Computed values

According to PBEsol+DMFT, Fe₅GaSi₂ (space group I4/mmm) has a highest long-lived on-site d-electron moment in the paramagnetic (PM) phase of 2.181 Bohr magnetons and a largest instantaneous d-shell moment m_inst of 2.494 Bohr magnetons.
At the HSE06 level, Y₂BiO₂ (space group I4/mmm) shows a bulk modulus B0 of 75 GPa.
According to r2SCAN, La₂CuIrAs₂O₂ (space group P4̄m2) has an average volume per atom of 18.2 Å^3/atom.
At the HLE16 level, KMgCuS₂ (space group P2/c) (remark: doubtful) shows an orientationally averaged effective hole mass (harmonic average) of 1.443 mₑ.
According to SevenNet-0 (machine-learned potential), AuCu₂GeTe₄ (space group Aem2) has a vt (polycrystal) of 0.992 km/s and a ΘD (elastic) of 110.5 K.
According to HSE06, MgCoO₂ (space group Pmmm) has a highest spin moment of any atom of 2.623 Bohr magnetons.
In the lab, NaMnAs (tetragonal Cu2Sb-type, P4/nmm) at ambient pressure shows an ordered moment of 4 μB (powder, for Mn, neutron diffraction). At the BLYP level, NaMnAs (space group P4/nmm) (at 4.5 GPa) shows a density of electronic states g(E) within roughly 0.2 eV on either side of the Fermi level of 0.759 states/eV per atom, a spin polarization around the Fermi energy of -20.97 % and a highest spin moment of any atom of 2.150 Bohr magnetons.
At the r2SCAN level, ordered CuS₀.₅Te₀.₅ (space group R3m) shows a calculated energy gap of 0.00 eV.
According to HSE06@PBE, Sn2Pb2GeSTe4 (space group Imm2) (+0.5% biaxial strain in the (001) plane) has a calculated energy gap of 0.86 eV.
According to r2SCAN, Ta₅C₃P₂ (space group R3̄m) (-1.5% axial strain in the [0001] direction) has a density of electronic states g(E) within roughly 0.2 eV on either side of the Fermi level of 0.265 states/eV per atom, a total energy per atom referenced to zero strain of 3.125 meV atom⁻¹ and a σ (uniaxial, tension positive) of -5.154 GPa.
According to r2SCAN, bismuth trifluoride (BiF₃) (space group P6₃/mmc) has a median photon energy of the optical transitions of 8.249 eV.
At the r2SCAN level, ordered InP₀.₃₇₅Sb₀.₆₂₅ (space group P3m1) shows a volumetric mass density of 5.331 g/cm3, a mean nearest-neighbour distance of 2.689 Å, a cell length a of 4.455 Å, a c lattice constant of 29.36 Å and an avg. NN distance at the In site (4 neighbors) of 2.740 Å.
According to r2SCAN+D3(BJ)-ATM, Ti3Ru3IrPt2Sn3 (space group Imm2) (+2.25% uniaxial strain along [100], other dimensions held) (remark: doubtful: the average over energy may be far from the value at the Fermi level itself, and can even change the other way) has a density of electronic states g(E) within roughly 0.4 eV on either side of the Fermi level of 0.341 states/eV per atom.
At the HSE06 level, 6H-Ba₄Ta₂O₉ (space group P6₃/m) (at 4 GPa) shows a calculated energy gap of 5.37 eV.
At the PBEsol level, Gd₂Pd₆In (space group P3̄m1) (-0.75% axial strain in the [0001] direction) shows a magnetic moment of 1.57 μB per atom.
According to MS2, Sr₂MgTe₃ (space group P3̄m1) has an average volume per atom of 33.3 Å^3/atom.